Simulation summary

NbZrPb₂O₆ (P4mm, #99) (+2.4% biaxial strain parallel to (001)) was studied in r²SCAN (remark: doubtful: the average over energy may be far from the value at the Fermi level itself, and can even change the other way), where its density of states within about 0.2 eV of the Fermi level equals 0.282 states/eV per atom.
SnIn₂CuAu₄ (Pmm2, #25) (4 GPa) was studied in r²SCAN, where its volume equals 19 Å³ per atom.
zirconium monosilicide (P6₃/mmc, #194) (-0.8% biaxial strain parallel to (0001)) was studied in LDA, where its energy relative to the unstrained cell equals 1.233 meV/atom and its mean in-plane stress, positive in tension equals -1.129 GPa.
Within SevenNet-0 (machine-learned potential), ordered AlP₀.₂₅As₀.₇₅ (Cm, #8) is found to have a formation energy of -0.5 eV per atom.
MoZrSe₅ (I4mm, #107) was studied in PET-MAD-S 1.6 (machine-learned potential), where its volume equals 41 Å³ per atom.
rubidium (Im3̄m, #229) was studied in r²SCAN, where its volume equals 95 Å³ per atom. As measured, it has a volume of 88.23 Å³/atom (77 K, diffraction).
V₃S₄Se₂ (P3̄m1, #164) (at the lattice parameters of Sn₃S₄Se₂) was studied in PBE+D3(BJ), where its mean distance to the nearest neighbour equals 2.474 Å and its mean distance from the V site to its 6 nearest neighbours equals 2.497 Å.
BaCuOF (P4/nmm) was studied in SevenNet-0 (machine-learned potential), where its lowest optical phonon at the zone centre (negative if imaginary) equals -147.9 cm⁻¹.
Zn₂Hg₃BeTe₆ (Cm, #8) was studied in r²SCAN, where its mean distance from the Te site to its first shell of neighbours equals 2.711 Å.
indium monosulfide (C2/m, #12) was studied in PBE+D3(BJ), where its formation energy equals -0.6 eV per atom. Measurements on InS (Pnnm) find a formation enthalpy of -138.1 kJ/mol (298.15 K).
Within GGA-PBE, LiNa₂F₃ (P3̄m1, #164) (+2% biaxial strain in (0001), no Poisson relaxation) is found to have a lowest optical phonon at the zone centre (negative if imaginary) of 49.79 cm⁻¹.
Pt₃ZrSe₈ (P2/m, #10) was studied in LDA, where its density of states within about 0.4 eV of the Fermi level equals 0.277 states/eV per atom.
ordered Sn₀.₅Ge₀.₅O₂ (Cmmm, #65) (strained +5.4% in shear between [001] and [010]) was studied in rigid-ion Morse (force field), where its energy relative to the unstrained cell equals 8.715 meV/atom and its shear stress equals 4.894 GPa.
Within GGA-PBE, β-Mg3As2 (P-3m1) is found to have a formation energy of -0.6 eV per atom. Measurements on Mg3As2 (cubic, Ia-3) find a formation enthalpy of -421 kJ/mol, or -0.873 eV/atom.
Rb2PdNi3O6 (C2/m) was studied in r²SCAN, where its magnetic moment equals 0.0 μB per atom.
Within EAM (force field), PdPtCo₂ (P4mm, #99) is found to have a volume of 13 Å³ per atom.
AlInScN₃ (P3m1, #156) (+2% biaxial strain in (0001), no Poisson relaxation) was studied in LDA, where its computed band gap equals 1.6 eV.
Within MACE-MPA-0+D3(BJ) (machine-learned potential), titanium dioxide (P4₂/nmc, #137) (remark: doubtful: the cell is unstable against strain in DFT) is found to have an elastic constant C11 of 185.5 GPa, an elastic constant C12 of 312.6 GPa, an elastic constant C13 of 31.40 GPa, an elastic constant C33 of 118.4 GPa and an elastic constant C44 of -265.7 GPa.
Within GGA-PBE, ordered Na₀.₆Li₀.₄Cl (C2/m, #12) is found to have a formation energy of -1.8 eV per atom.
ordered Sb₂Se₀.₅Te₂.₅ (P1, #1) (+1% biaxial strain in (010), no Poisson relaxation) was studied in HSE, where its computed band gap equals 0.4 eV.
Within SCAN, PZT 50/50 (Pmm2, #25) (+1% biaxial strain parallel to (001)) (remark: doubtful) is found to have a hole mass (harmonic mean over directions) of 0.560 m_e.
Pb2SSe (P4/mmm) was studied in PET-OMat-S (machine-learned potential), where its volume equals 29 Å³ per atom.
Within PET-MAD-S 1.6 (machine-learned potential), Ba₃Si₆N₂O₁₂ (P3̄, #147) (-1% strain applied along the [11̄00] axis) is found to have a volume of 14 Å³ per atom.
ordered Si₀.₅Ge₀.₅ (P3̄m1, #164) was studied in GGA-PBE, where its lattice constant a equals 3.944 Å, its lattice constant c equals 6.515 Å, its density equals 3.812 g/cm³ and its mean distance to the nearest neighbour equals 2.417 Å.
ordered WS₁.₂₅Se₀.₇₅ (P3m1, #156) (-1% biaxial strain parallel to (0001)) was studied in PBE+D3(BJ), where its lattice constant a equals 3.168 Å, its lattice constant c equals 24.85 Å, its density equals 8.704 g/cm³, its mean distance to the nearest neighbour equals 2.435 Å, its shortest distance from W to its first shell of neighbours equals 2.403 Å and its longest distance from W to its first shell of neighbours equals 2.524 Å.
Fe₄TaSc (P6₃mc, #186) was studied in GGA-PBE, where its density of states within about 0.4 eV of the Fermi level equals 0.923 states/eV per atom, its spin polarisation near the Fermi level equals -4.51 % and its largest spin moment on one atom equals 1.781 μB. As measured, Fe4TaSc (alloy, P63/mmc) has an ordered moment of 0.32 μB (for Fe, 1.5 K, neutron powder diffraction).
AlGaAsSb (Pmm2, #25) was studied in MACE-MPA-0 (machine-learned potential), where its lowest optical phonon at the zone centre (negative if imaginary) equals 70.14 cm⁻¹.
Ti₃SrBa₂O₉ (Amm2, #38) was studied in GGA-PBEsol, where its longest distance from Ti to its first shell of neighbours equals 2.114 Å.
Al₂NiPt (P2₁, #4) (+1.6% biaxial strain in (010), no Poisson relaxation) was studied in SCAN (remark: doubtful), where its density of states within about 0.2 eV of the Fermi level equals 0.202 states/eV per atom.
Within GGA-PBE, Sr3Ni2O5 (Immm) (-1.2% biaxial strain in the (100) plane) is found to have a largest spin moment on one atom of 0.211 μB, an energy relative to the unstrained cell of 3.476 meV/atom and a mean in-plane stress, positive in tension of -3.233 GPa.
Within GGA-PBEsol, ordered Ga₀.₅Al₀.₅Sb (P3m1, #156) (+0.75% strain applied along the [112̄0] axis) is found to have a volume of 29 Å³ per atom.
Within GGA-PBEsol, AlHf₆C₇ (R3̄m, #166) (remark: doubtful) is found to have a density of states within about 0.4 eV of the Fermi level of 0.285 states/eV per atom.